First-principles data

r2SCAN predicts that Pd5Te in C2/m has a magnetization M of 0.00 μB/atom.
r2SCAN predicts that the (011) surface of In8Mo(PF6)7F6 in P-1 has a γ_surf of 0.07 J/m².
r2SCAN gives a neutral Vac_O center in SrBi2O6 in P-31m a total magnetic moment difference (cell with one vacancy minus perfect cell) of 0.00 μ_B.
r2SCAN gives Sr3Pt2 in R-3 a magnetization M of 0.00 μB/atom.
r2SCAN predicts that the CaCoO2 (221) surface in Cmcm has a γ_surf of 0.82 J/m².
a Pourbaix diagram (r2SCAN, with tabulated energies of ions and oxides) gives Ti3P-type Nb3Si in P42/n (pH: 7) a thermodynamic driving force for aqueous decomposition at pH 7 and a potential of 0 V of 2.79 eV atom⁻¹, a fraction of atoms, not counting oxygen and hydrogen, that pass into solution or the gas phase at pH 7 and a potential of 0 V of 25 % and a volume ratio of oxygen-containing solid products to the parent phase at pH 7 and 0 V of 1.9.
HSE06 predicts that BiAl7Ge8O28 in P1 has a volume per atom of 11.7 A^3/atom.
r2SCAN gives Tb3NbO7 in Cmcm a density ρ of 7.82 g/cm3 and an E_hull (compound itself excluded from the hull) of 26 meV/atom.
r2SCAN+U gives GaVMoO7 in P-1 a density ρ of 3.91 g/cm3 and an E_hull (compound itself excluded from the hull) of 2 meV/atom.
HSE06 with spin-orbit coupling gives Sr2Hf3S8 in C2/m a minimum direct gap minus fundamental gap from HSE06 with spin-orbit coupling of 0.08 eV and a HSE06 energy gap without minus with spin-orbit interaction of 0.00 eV.
r2SCAN predicts that ScIr2O6 in P21/m has a computed band gap of 0.17 eV.
r2SCAN predicts that FeIr7 in P4/mmm has a density ρ of 20.77 g/cm3, an E_hull (compound itself excluded from the hull) of 18 meV/atom, an E_coh per atom of 6.87 eV atom⁻¹ and a DOS at EF of 0.74 per eV per atom.
a hydrogen-like model (on r2SCAN+rVV10's band mass) gives a Na_i center in ordered In0.875Al0.125Sb in F-43m (remark: a hydrogen-like estimate) a defect donor level below the conduction band edge of 0.00 eV and an energy separation between the deepest defect level and the nearest band edge of 0.00 eV.
r2SCAN+rVV10 gives C6O2F4 in P21/c a formation energy per atom of -0.79 eV atom⁻¹.
vdW-DF-cx gives Ta3Te2 in I4/mmm a volume per atom of 21.9 A^3/atom.
r2SCAN+rVV10 gives TlTa2S4 in Imm2 a magnetization M of 0.00 μB/atom.
PBEsol predicts that Sr7Bi16HgO48 in P-31m has a volume per atom of 15.8 A^3/atom.
r2SCAN predicts that CaLuF5 in C2/c has a formation energy per atom of -4.22 eV atom⁻¹.
PBEsol gives Ni7PdSi8 in P-1 a B0 of 182 GPa.
HSE06 gives Cu2ZrSe2S in C2/m a computed direct band gap of 1.43 eV and a bandgap calculated with spin–orbit coupling (SOC) of 1.15 eV.
HSE06+D3 gives Pb18PdTiO22 in I4 a volume per atom of 17.7 A^3/atom.
r2SCAN predicts that Ti5Sn2 in C2/m has a B0 of 113 GPa.
r2SCAN gives Y4Ni2C5 in Pmm2 a formation energy per atom of -0.47 eV atom⁻¹.
PBEsol gives LaGa2 in P6/mmm a magnetization M of 0.00 μB/atom.